{"formula": "tetragonal ordered Sr0.5Ca0.5RuO3", "sg": "No. 121", "case": "-1.6% equibiaxial strain in (001)", "xc": "r²SCAN", "cell volume per atom [Å³ per atom]": 11.6}
{"formula": "rhombohedral Na2Nb2O3Te3", "sg": "No. 160", "xc": "GGA-PBE", "cell volume per atom [Å³ per atom]": 21.5}
{"formula": "monoclinic ordered Ga1.5Al0.5O3", "sg": "No. 8", "case": "at 10 gigapascals", "xc": "GFN1-xTB (tight binding)", "cell volume per atom [Å³ per atom]": 10.3}
{"formula": "1T-HfSe2", "xc": "PBE+D3(BJ)", "cell volume per atom [Å³ per atom]": 24.3}
{"formula": "NiCu2Al", "sg": "F-43m", "xc": "WC", "cell volume per atom [Å³ per atom]": 11.7}
{"formula": "trigonal Cd3STe2", "sg": "No. 164", "xc": "WC", "cell volume per atom [Å³ per atom]": 24.7}
{"formula": "Janus PtSSe", "case": "100% unlike-species pairs, P3m1 ordering", "xc": "rev-vdW-DF2", "cell volume per atom [Å³ per atom]": 19.9}
{"formula": "La2MnSnO6", "sg": "C2/m", "case": "+1% uniaxial strain along [100]", "xc": "GGA-PBEsol", "cell volume per atom [Å³ per atom]": 13.3}
{"formula": "triclinic ordered K0.5Na0.5GaO2", "sg": "No. 2", "xc": "SevenNet-0 (machine-learned potential)", "cell volume per atom [Å³ per atom]": 11.8}
{"formula": "monoclinic Sr", "sg": "No. 12", "xc": "GGA-PBEsol", "cell volume per atom [Å³ per atom]": 52.1, "measured": "Sr (Fm-3m): volume = 56.32 Å³/atom (diffraction)"}
{"formula": "trigonal KNaSi7", "sg": "No. 156", "xc": "GGA-PBE", "cell volume per atom [Å³ per atom]": 20.2}
{"formula": "monoclinic ordered Hf0.5Ti0.5IrSi2", "sg": "No. 6", "case": "at 6 gigapascals", "xc": "GGA-PBEsol", "cell volume per atom [Å³ per atom]": 14.1}
{"formula": "tetragonal CoNi4Al5", "sg": "No. 123", "case": "-0.5% [100] uniaxial strain", "xc": "GGA-PBEsol", "cell volume per atom [Å³ per atom]": 11.6}
{"formula": "Ba2TiSnO6", "sg": "P4/mmm", "xc": "GGA-PBE", "cell volume per atom [Å³ per atom]": 14.1}
{"formula": "Ag2Ga", "sg": "P-62m", "case": "at 3 GPa", "xc": "GGA-PBEsol", "cell volume per atom [Å³ per atom]": 15.8}
{"formula": "monoclinic BiTi2SbO6", "sg": "No. 8", "xc": "vdW-DF", "cell volume per atom [Å³ per atom]": 14.3}
{"formula": "monoclinic ordered Mg0.75Zn0.25O", "sg": "No. 12", "xc": "rigid-ion Morse (force field)", "cell volume per atom [Å³ per atom]": 9.4}
{"formula": "orthorhombic TaRe", "sg": "No. 65", "case": "-0.5% [010] uniaxial strain", "xc": "GGA-PBE", "cell volume per atom [Å³ per atom]": 16.3}
{"formula": "stannite Cu2HgSiTe4", "sg": "I-42m", "xc": "r²SCAN", "cell volume per atom [Å³ per atom]": 28.0}
{"formula": "orthorhombic La2Ag3Cu3Al4", "sg": "No. 38", "xc": "r²SCAN", "cell volume per atom [Å³ per atom]": 18.5}
{"formula": "hexagonal TiReSi", "sg": "No. 189", "case": "+3% [0001] uniaxial strain", "xc": "GGA-PBE", "cell volume per atom [Å³ per atom]": 14.7}
{"formula": "cubic PbMoO3", "case": "at 2 gigapascals", "xc": "rev-vdW-DF2", "cell volume per atom [Å³ per atom]": 13.0}
{"formula": "Si2N2O", "sg": "Cmc21", "case": "+3% biaxial strain in the (010) plane", "xc": "PET-OMat-S+D3(BJ) (machine-learned potential)", "cell volume per atom [Å³ per atom]": 12.4, "measured": "unstrained Si2N2O (Cmc21): volume = 11.81 Å³/atom (diffraction)"}
{"formula": "hexagonal NbSeS", "sg": "No. 187", "xc": "rev-vdW-DF2", "cell volume per atom [Å³ per atom]": 21.2}
{"formula": "AlB2-type ZrB2", "case": "-1.2% equibiaxial strain in (0001)", "xc": "rSCAN", "cell volume per atom [Å³ per atom]": 10.1, "measured": "unstrained ZrB2 (P6/mmm): volume = 10.18 Å³/atom (diffraction)"}
{"formula": "ZrO2", "sg": "Pca21", "case": "-1% biaxial strain in the (001) plane", "xc": "GGA-PBEsol", "cell volume per atom [Å³ per atom]": 11.1, "measured": "unstrained ZrO2 (Pca21): volume = 11.28 Å³/atom (diffraction)"}
{"formula": "orthorhombic LaInO3", "xc": "GGA-PBE", "cell volume per atom [Å³ per atom]": 14.5, "measured": "volume = 13.97 Å³/atom (295 K, diffraction)"}
{"formula": "orthorhombic TaNb2C3", "sg": "No. 71", "xc": "optB88-vdW", "cell volume per atom [Å³ per atom]": 11.2}
{"formula": "tetragonal Re3Mn3In2C2", "sg": "No. 115", "case": "-4.5% equibiaxial strain in (001)", "xc": "MACE-MPA-0 (machine-learned potential)", "remark": "not the ground state", "cell volume per atom [Å³ per atom]": 12.8}
{"formula": "orthorhombic GeSc2Se2Te2", "sg": "No. 25", "case": "+0.75% equibiaxial strain in (010)", "xc": "GGA-PBE", "cell volume per atom [Å³ per atom]": 27.1}
{"formula": "orthorhombic NiSi", "sg": "No. 59", "case": "-2.25% [100] uniaxial strain", "xc": "PET-OMat-S (machine-learned potential)", "cell volume per atom [Å³ per atom]": 11.5, "measured": "unstrained NiSi (Pnma): volume = 12.09 Å³/atom (diffraction)"}
{"formula": "Na3AgO", "sg": "Pm-3m", "case": "-2.4% biaxial strain in the (001) plane", "xc": "r²SCAN", "cell volume per atom [Å³ per atom]": 18.6}